Calculated properties

At the r2SCAN level, rock-salt TiC (Fm-3m) shows a volume of 10.1 Å³/atom. As measured, TiC (Fm-3m) has a volume of 10.13 Å³/atom (diffraction).